Calculated properties

Calculations on cubic SnMn3 in Fm-3m, No. 225 with r2SCAN (remark: not the ground state) yield an average volume per atom of 16.3 Å³/atom. Measurements on SnMn3 (P63/mmc) find a volume of 15.77 Å³/atom (diffraction).